Computed values

Crystal & Space group & System & Method & Remark & Result & observed \\
\hline
Mg$_2$Cd$_3$S$_4$Te & I$\bar{4}$m2 & - & DFT-HSE06 & - & calculated band gap 1.85 eV & - \\
PbHg5S3Se3 & Cm & - & DFT (LDA) & - & volume 27.2 Å³ per atom & - \\
Pt3NiSi4 & Pm & -2% biaxial strain in the (001) plane & DFT-PBEsol & - & volume 13.9 Å³ per atom & - \\
Zn2Ga2S5 & P-3m1 & - & DFT (LDA) & - & volume 16.7 Å³ per atom & - \\
BiNbTe₄ & P6̄m2, No. 187 & - & PBE+D3(BJ) & - & density 8.092 g/cm³; mean distance to the nearest neighbour 2.968 Å; lattice constant a 3.660 Å; lattice constant c 14.37 Å; mean distance from the Nb site to its 6 nearest neighbours 2.791 Å & - \\
La$_3$Ti$_2$CoO$_9$ & P4/mmm & at 16 GPa & DFT (LDA) & - & volume 10.6 Å³ per atom & - \\
1T-SnSe2 & P-3m1 & +0.5% uniaxial strain along [1-100] & B3PW91 & - & calculated smallest direct gap 1.793 eV & unstrained SnSe2 (CdI2 type, P-3m1): smallest direct gap 1.97 eV (single crystal, 77 K, allowed direct transitions, optical absorption edge) \\
Nb$_3$VC$_2$ & P3m1 & - & r²SCAN+D3(BJ) & - & volume 13.2 Å³ per atom & - \\
SnSi$_4$Ge$_5$ & I$\bar{4}$ & - & GLLB-SC & - & hole mass (harmonic mean over directions) 0.143 m_e & - \\
InGa2P3 & P3m1 & -3.6% biaxial strain in the (11-20) plane, other dimensions held & DFT-PBE & - & lowest optical phonon at the zone centre (negative if imaginary) 49.30 cm⁻¹ & - \\
Ge$_2$WCrTe$_6$ & - & two-dimensional crystal, +1.2% biaxial strain in its plane & DFT-PBEsol & doubtful & density of states within about 0.2 eV of the Fermi level 0.467 states/eV per atom; spin polarisation near the Fermi level 45.83 %; energy relative to the unstrained cell -13.69 meV/atom & - \\
KMg2Ga & F-43m & - & DFT-PBEsol & - & density of states within about 0.2 eV of the Fermi level 0.557 states/eV per atom; mean Fermi velocity 6.024 10⁵ m/s; shear modulus (Hill average) 8.18 GPa; Young's modulus (Hill average) 22.05 GPa; elastic constant C11 31.71 GPa; elastic constant C12 20.39 GPa & - \\
RuPtGeSi & P4mm & - & MACE-MPA-0 (machine-learned potential) & - & volume 14.5 Å³ per atom & - \\
Mg$_2$CdZnS$_4$ & Pm & - & DFT-PBEsol & - & bulk modulus 63 GPa & - \\
rhombohedral Al$_4$C$_3$ & - & +4.5% biaxial strain in the (11-20) plane, other dimensions held & DFT-PBEsol & - & mean distance to the nearest neighbour 2.022 Å; shortest distance from C to its first shell of neighbours 1.990 Å; longest distance from C to its first shell of neighbours 2.302 Å & - \\
In5Sc3N8 & P222 & - & DFT (LDA) & doubtful: it includes the strain energy of another functional's geometry & energy relative to the Cmm2 order 2.651 meV/atom & - \\
CaBaSn2O6 & P4/mmm & - & DFT-PBE & - & calculated smallest direct gap 1.593 eV & - \\
Ni$_7$Pt & Fm$\bar{3}$m & - & MACE-MPA-0 (machine-learned potential) & - & formation energy -0.02 eV per atom & - \\
wurtzite AlN & P6$_3$mc & -1.6% uniaxial strain along [0001] & PET-OMat-S (machine-learned potential) & without LO-TO splitting & highest zone-center phonon 720 cm⁻¹ & AlN (F-43m): highest zone-centre phonon 646 cm⁻¹ (film, infrared spectroscopic ellipsometry) \\
Sr$_2$SnTiO$_6$ & I4/m & - & DFT-HSE06 & - & calculated smallest direct gap 4.711 eV & - \\
WN & P6$_3$mc & - & DFT-PBEsol & - & lattice constant a 2.887 Å; lattice constant c 6.397 Å; density 14.23 g/cm³; mean distance to the nearest neighbour 1.986 Å & WN (hexagonal, P-6m2): density 15940 kg/m³ \\
Nd$_2$Co$_{14}$Sn$_3$ & R3m & - & DFT-PBE & - & volume 14.7 Å³ per atom & - \\
ZrNb$_2$RuSi$_4$ & Pm & - & PET-OMAD-S (machine-learned potential) & - & formation energy -0.68 eV per atom & - \\
Ru$_4$GeSi$_3$ & R3 & +1% biaxial strain in the (0001) plane & DFT-PBEsol & - & calculated band gap 0.17 eV & - \\
Ga$_2$PN & P$\bar{4}$m2 & at 2 GPa & MACE-MPA-0 (machine-learned potential) & without LO-TO splitting & highest zone-center phonon 358 cm⁻¹ & - \\
BiFeO3 & P4mm & +4.5% biaxial strain in the (001) plane & rev-vdW-DF2 & - & calculated band gap 0.40 eV & - \\
Ba2ScTaO6 & P4/mmm & +1.5% uniaxial strain along [100] & DFT-PBEsol & - & energy relative to the unstrained cell 2.596 meV/atom; uniaxial stress, positive in tension 4.137 GPa & - \\
Mg$_4$SnSiO$_8$ & P3m1 & - & DFT-HSE06 & - & calculated band gap 4.73 eV & - \\
AuAgZn2 & Fm-3m & - & DFT-PBE & - & density of states within about 0.2 eV of the Fermi level 0.245 states/eV per atom; mean Fermi velocity 14.12 10⁵ m/s & - \\
W$_3$MoTe$_8$ & Pmm2 & +3% biaxial strain in the (010) plane & DFT-PBE & - & electron effective mass 0.58 electron masses & - \\
ZrWMo$_2$N$_4$ & P$\bar{3}$m1 & - & SCAN & doubtful: the k-mesh, or the interpolation on it, may be too coarse & density of states within about 0.2 eV of the Fermi level 0.369 states/eV per atom & - \\
HfSi3O8 & C2 & at 9 GPa & DFT-PBE & - & electron effective mass 1.94 electron masses & - \\